| Compound | Symmetry | Case | Method | Remark | Result | measured |
|---|---|---|---|---|---|---|
| ordered Mg0.25Cd0.75Se | C2/m, monoclinic | - | HSE06 hybrid DFT | - | theoretical energy band gap 0.67 eV | - |
| Ba2LiAg3Sn4 | P-4m2 | - | SCAN | - | formation energy from the elements -0.48 eV per atom | - |
| C6H3F3 | C2/c, monoclinic | at 1 GPa | r2SCAN+D3(BJ)-ATM | doubtful | direction-averaged hole mass m_h (harmonic mean) 4.428 m0 | - |
| BaCr2O5 | Pmmn, orthorhombic | +3% uniaxial strain along [001] | HSE06 hybrid DFT | - | net spin moment 0.00 Bohr magnetons per atom | - |
| HfMo2O10Ti | P-1, triclinic | +2.4% uniaxial strain along [001], other dimensions held | HSE06 hybrid DFT | - | theoretical energy band gap 3.73 eV | - |
| metallic silver | R-3m, rhombohedral | - | HISS+SOC | - | mean atomic volume 17.7 Å^3/atom | Ag (Fm-3m): volume = 17.05 Å³/atom (293 K, diffraction) |
| Ca2F2Te | P-3m1, trigonal | - | SevenNet-l3i5 (machine-learned potential) | - | formation energy from the elements -2.93 eV per atom | - |
| Ir3Sn7 | Im-3m | - | r2SCAN meta-GGA | - | lattice constant a 9.437 Å; volumetric mass density 11.13 g/cm3; average nearest-neighbor distance 2.771 Å | a = 9.353 Å (diffraction) |
| Au6CuPd | I4/mmm, tetragonal | - | EAM (force field) | - | lowest zone-centre optic mode frequency (negative when imaginary) 61.01 cm^-1 | - |
| Al2CaTe4 | P-42m, tetragonal | - | HSE06 hybrid DFT | - | stiffness matrix element C33 39.35 GPa; stiffness matrix element C44 1.65 GPa; VRH Poisson's ratio 0.400 | - |
| TiAu4 | I4/m | +1.5% uniaxial strain along [100] | MS-B86bl | - | average DOS within approximately ±0.2 eV of the Fermi level 0.571 states/eV per atom | - |
| FeO6Sr2Zn | Fm-3m, cubic | at 6 GPa | GGA-PBEsol | - | mean atomic volume 11.1 Å^3/atom | - |
| Au4B | R-3m | -1.6% biaxial strain in the (0001) plane | PET-OMat-S (machine-learned potential) | - | mean atomic volume 16.5 Å^3/atom | - |
| AgF4La | P4/mmm, tetragonal | - | r2SCAN meta-GGA | - | mean atomic volume 15.9 Å^3/atom | - |
| As4CdGe2Mg | P1, triclinic | - | r2SCAN meta-GGA | - | formation energy from the elements -0.26 eV per atom | - |
| Li2ZnGeTe4 | I-42m | - | HSE06 hybrid DFT | - | volumetric mass density 4.662 g/cm3; average nearest-neighbor distance 2.640 Å; lattice constant a 6.056 Å; lattice parameter c 12.87 Å; average nearest-neighbor distance at the 4-coordinate Te site 2.679 Å | - |